Calculated properties

Task: estimate the PBE result for RuNiGe2 (P4/mmm) (-1.5% biaxial strain in the (001) plane).
Answer: volume per atom 13 Å³/atom

Task: estimate the PBE result for CoPt (Pm-3m, #221).
Answer: volume per atom 14 Å³/atom
In the lab, CoPt (P4/mmm) shows a volume of 13.34 Å³/atom (diffraction).